Computed values

r²SCAN predicts that Fe8Si in I4/mmm has a ΔH$_f$ of -0.04 eV/atom. r²SCAN gives Ru$_3$Sc$_5$ in P6$_3$/mcm a ΔH$_f$ of -0.45 eV/atom. HSE predicts that tetragonal AgInS$_2$ has a ΔH$_f$ of -0.56 eV/atom. r²SCAN+rVV10 predicts that Mg5SeS4 in I4/m has a ΔH$_f$ of -1.65 eV/atom. r²SCAN+D4 gives 1T-ZrS2 in P-3m1 a ΔH$_f$ of -1.80 eV/atom. In the lab, ZrS2 (P-3m1) shows a formation enthalpy of -576.9 kJ/mol (at 298 K). r²SCAN predicts that InTi$_2$Zn in P4/mmm has a ΔH$_f$ of -0.27 eV/atom. r²SCAN predicts that BInTi$_3$ in Pm-3m has a ΔH$_f$ of -0.47 eV/atom. r²SCAN+rVV10 predicts that Bi$_2$TeTl in P4/mmm has a ΔH$_f$ of -0.07 eV/atom. r²SCAN gives Be$_{13}$Sc in Fm-3c a ΔH$_f$ of -0.17 eV/atom. r²SCAN predicts that Ni2Sb3 in P63/mmc has a ΔH$_f$ of -0.15 eV/atom. r²SCAN predicts that Al$_3$Ti$_2$Zn$_3$ in Pmmm has a ΔH$_f$ of -0.40 eV/atom. r²SCAN predicts that Mg2RuSi2 in C2/m has a ΔH$_f$ of -0.32 eV/atom. r²SCAN gives ILaSe in R-3m a ΔH$_f$ of -2.09 eV/atom. rev-vdW-DF2 gives SbSe2 in C2/m a ΔH$_f$ of -0.21 eV/atom. r²SCAN+rVV10 gives As$_3$Cs$_4$ in Cmcm a ΔH$_f$ of -0.60 eV/atom. r²SCAN gives AlCCrV in P-3m1 a ΔH$_f$ of -0.34 eV/atom. r²SCAN+rVV10 gives CaO$_7$Ti$_3$ in Pnma a ΔH$_f$ of -3.33 eV/atom. r²SCAN predicts that La$_{12}$Ni$_6$Zn in Im-3 has a ΔH$_f$ of -0.23 eV/atom. r²SCAN gives AuBa$_2$Ir in P-3m1 a ΔH$_f$ of -0.48 eV/atom. HSE predicts that HfO$_{12}$Sr$_4$Ti$_3$ in I4mm has a ΔH$_f$ of -3.30 eV/atom. r²SCAN+rVV10 predicts that C$_2$Ca-III has a ΔH$_f$ of -0.14 eV/atom. When C2Ca (α) is measured, the formation enthalpy is -62.8 kJ/mol (298 K). HSE gives chalcopyrite CdP$_2$Sn a ΔH$_f$ of -0.17 eV/atom. As measured, it has a formation enthalpy of -89.8 kJ/mol. HSEsol gives Aurivillius-phase Bi$_2$Nb$_2$O$_9$Sr in Cmc2$_1$ a ΔH$_f$ of -2.40 eV/atom. r²SCAN+rVV10 gives In3Te in Imma a ΔH$_f$ of -0.17 eV/atom.